{"compound": "MnCl2", "space_group": "Fm-3m", "method": "DFT (LDA)", "remark": "not the ground state", "volume per atom [A^3/atom]": 19.5}
{"compound": "LiAuF6", "space_group": "R-3", "system": "-0.8% (0001) biaxial strain", "method": "DFT-PBEsol", "remark": "without LO-TO splitting", "maximum zone-center phonon frequency (no LO-TO splitting) [1/cm]": 617}
{"compound": "CeOTe", "space_group": "P3m1", "system": "-0.8% (11-20) biaxial strain", "method": "DFT (LDA)", "remark": "doubtful", "average DOS within approximately ±0.2 eV of the Fermi level [states/eV per atom]": 0.736, "spin polarisation in the vicinity of the Fermi level [%]": 19.06}
{"compound": "B2 RuSi", "system": "+2% (001) biaxial strain", "method": "DFT-PBE", "volume per atom [A^3/atom]": 13.0}
{"compound": "TiMoAlC", "space_group": "P-6m2", "method": "DFT-PBE", "remark": "doubtful: it includes the strain energy of another functional's geometry", "formation energy [eV atom⁻¹]": -0.53}
{"compound": "Sc2Ge2O7", "space_group": "C2/c", "system": "keeping the Ga2Ge2O7 lattice", "method": "DFT-PBE", "⟨d_NN⟩ [Å]": 1.783, "avg. NN distance at the Sc site (5 neighbors) [Å]": 2.029}
{"compound": "Ga4N3As", "space_group": "P3m1", "method": "DFT-PBE", "theoretical energy gap [eV]": 0.00}
{"compound": "rock-salt NaBr", "method": "DFT-PBEsol", "remark": "without LO-TO splitting", "maximum zone-center phonon frequency (no LO-TO splitting) [1/cm]": 137, "measured": "NaBr (Fm-3m): highest zone-centre phonon 135 cm⁻¹ (film, far-infrared transmission)"}
{"compound": "InAlSe3", "space_group": "P6_3/mmc", "method": "SevenNet-l3i5 (machine-learned potential)", "volume per atom [A^3/atom]": 25.1}
{"compound": "Li2FCl", "space_group": "P4/mmm", "method": "PBE+D3(BJ)", "m_e* [m_0]": 0.61}
{"compound": "SnWO5", "space_group": "I4mm", "method": "DFT-PBEsol", "remark": "doubtful", "m_e* [m_0]": 1.09}
{"compound": "CoPt2Ni", "space_group": "P3m1", "system": "+3% biaxial strain in the (0001) plane", "method": "DFT (LDA)", "average DOS within approximately ±0.2 eV of the Fermi level [states/eV per atom]": 1.196, "average Fermi velocity [10⁵ m/s]": 2.955, "spin polarisation in the vicinity of the Fermi level [%]": -62.31, "maximum spin magnetic moment on a single atom [Bohr magnetons]": 1.922}